Computed values

Calculations on V_Ta× in TaSi₂ (space group P3₂12, #153) (27-atom simulation cell, Ta-rich chemical potentials) with MACE-MPA-0 (machine-learned potential) yield a ΔEf of 3.40 eV.

Calculations on L10 TiGa(110) (space group P4/mmm, #123) (15.7 Å thin film) with PET-OMat-S (machine-learned potential) yield a γ_surf of 1.38 J/m^2.

Calculations on Mg₃Cd₃Zn₆Se₄S₈ (space group Cm, #8) with PBEsol yield a ρ of 4.237 g/cm³, an avg. NN distance rNN of 2.390 Å, an a-axis lattice constant of 6.889 Å, a length of lattice vector b of 11.94 Å, a c-axis length of 13.10 Å and a conventional unit cell angle β of 90.03 degrees.

With PBEsol, we obtain for ordered Hf₀.₅Zr₀.₅TiN(100) (space group Cmmm, #65) (10.4 Å thin film) an avg. NN distance rNN of 2.110 Å, a slab thickness between the outermost nuclei of 9.428 Å and a smallest interatomic separation of 1.999 Å.

Calculations on a two-dimensional structure of ordered InSe₀.₅S₀.₅ (space group P-3m1, #164) (N = 4 layers) with PBE+D3(BJ) yield a CBM depth below vacuum of 4.69 eV.

With WC, we obtain for Ga_Hg in AgCuHgI₄ (space group P222, #16) (site fraction 1/4) (remark: doubtful) a total spin moment per cell of 0.453 μ_B and a highest spin magnetic moment among all atomic sites of 0.086 μ_B.

With TPSS, we obtain for W2MoN3 (space group Amm2) (under +1% of biaxial strain in the (001) plane ({10-10} on the underlying hexagonal axes)) a density of states N(E) averaged over approximately EF ± 0.4 eV of 0.552 states/eV per atom.

With PBEsol, we obtain for ordered Mg₀.₅Zn₀.₅O(10-10) (space group R-3m, #166) (4.3 Å thin film) an ionization energy of 4.13 eV.

Experimentally, GeSe (Pnma) has a smallest direct gap of 1.52 eV (nanostructure, 4 layers, diffuse reflectance). Calculations on a two-dimensional structure of alpha-GeSe (N = 2 layers) with PBEsol yield a calculated direct band gap of 0.979 eV.

With r2SCAN, we obtain for TaMn2 (space group P63/mmc) a density of states N(E) averaged over approximately EF ± 0.4 eV of 1.346 states/eV per atom.

Calculations on a neutral Se vacancy (site 3 of 4) in TaNb3Se8 (space group P2/m) (24-atom cell) with PBEsol yield a density of states N(E) averaged over approximately EF ± 0.4 eV of 0.692 states/eV per atom.

Calculations on Te_Pt× in PtPdTe₄ (space group P2₁/c, #14) (24-atom supercell, referenced to the pure elements) with r2SCAN+rVV10 (remark: doubtful: it includes the strain energy of another functional's geometry) yield a ΔEf of 2.82 eV.

Calculations on a two-dimensional structure of Sb₂Se₂Te (space group R3m, #160) (1 layer thick) with HSE06@PBE (remark: doubtful) yield an ionization energy of 5.06 eV.

With PET-OMat-S (machine-learned potential), we obtain for Co substituting for Pt (next to 1 Al, 3 P and 4 Ti) in Ti2Pt2AlP (space group R3m) (1 in 8) an energy of substitution of 0.39 eV.

Calculations on V_Si× in Ta₃NbC₃Si (space group Immm, #71) (32-atom supercell, referenced to the pure elements) with MACE-MPA-0 (machine-learned potential) yield a ΔEf of -1.96 eV.

Calculations on HgZnTe2 (space group R3m) (under +2.4% of biaxial strain in the (0001) plane ({111} on the underlying cubic axes)) with PBEsol yield an a-axis lattice constant of 4.554 Å and a c-axis length of 21.47 Å.

Calculations on Hᵢ× in WZ AlAs (36-atom simulation cell, As-rich chemical potentials) with r2SCAN yield a ΔEf of 2.04 eV.

With PBEsol, we obtain for a two-dimensional structure of In₃Al₂GaSe₄Te₂ an ionization energy of 5.55 eV.

Experimentally, Rb2SbCl6 (Fm-3m) has a = 10.18 Å (K2PtCl6 type). Calculations on Rb₂SbCl₆ (space group Fm-3m, #225) with r2SCAN yield an a-axis lattice constant of 10.21 Å, a ρ of 3.154 g/cm³, an avg. NN distance rNN of 2.761 Å and a smallest interatomic separation of 2.519 Å.

With PBEsol, we obtain for ordered W₀.₅Mo₀.₅Ge(10-10) (space group P-3m1, #164) (8.2 Å thin film) an electron work function of 4.48 eV.

With rVV10, we obtain for a two-dimensional structure of GeBi₂Te₄ (space group R3m, #160) (1 layer thick) an E_f of -0.11 eV atom⁻¹.

In the lab, undoped CaF2 (fluorite, Fm-3m) shows a band gap of 12.0 eV. With HSE06+D3(BJ), we obtain for a neutral Ca vacancy in CaF2 (space group Fm-3m) (24-atom cell) a calculated maximum gap around the Fermi energy of 8.363 eV, a calculated ε(lowest unoccupied) − ε(highest occupied) of 0.000 eV, a total spin moment per cell of 2 μ_B and a highest spin magnetic moment among all atomic sites of 0.210 μ_B.

Calculations on Co₃ZnSi₅ (space group P3m1, #156) with PBE yield a cell volume per atom of 13.3 Å³ per atom.

With LDA, we obtain for a two-dimensional structure of ordered W₀.₅Mo₀.₅S₂ a CBM depth below vacuum of 4.39 eV.

Calculations on GaIn₂H₉ (space group P-3m1, #164) with PET-MAD-S 1.6 (machine-learned potential) yield a c44 of 43.03 GPa and a highest zone-center phonon frequency of the computed cell of 1768 cm-1.

Calculations on SnBiSbTe₄ (space group R3m, #160) with LDA yield an E_f of -0.19 eV atom⁻¹.

Calculations on Ni₂Cu₃ (space group R-3m, #166) with PBE yield an E_f of 0.01 eV atom⁻¹.

Calculations on IrCo₂Ni(100) (space group P2₁/m, #11) (5.1 Å thin film) with PBE yield a total magnetic moment per atom of 1.34 μB per atom.

Experimentally, Ni3Fe (Pm-3m) has a volume of 11.14 Å³/atom (diffraction). Calculations on L12 Ni₃Fe (space group Pm-3m, #221) with EAM (force field) yield a cell volume per atom of 11.1 Å³ per atom.

Calculations on VNiSi(110) (space group F-43m, #216) (7.7 Å thin film) with PBE yield a total magnetic moment per atom of 0.00 μB per atom.

In experiments on ZrO2 (phase not stated), the electron affinity is 2.5 eV. Calculations on the (100) surface of ZrO2 (space group C2/m) (12.6 Å film) with r2SCAN yield a CBM depth below vacuum of 2.65 eV.

With HSE03, we obtain for ordered Hg₀.₅Zn₀.₅Se₀.₅Te₀.₅(11-20) (space group P3m1, #156) (8.6 Å thin film) a calculated direct band gap of 1.699 eV.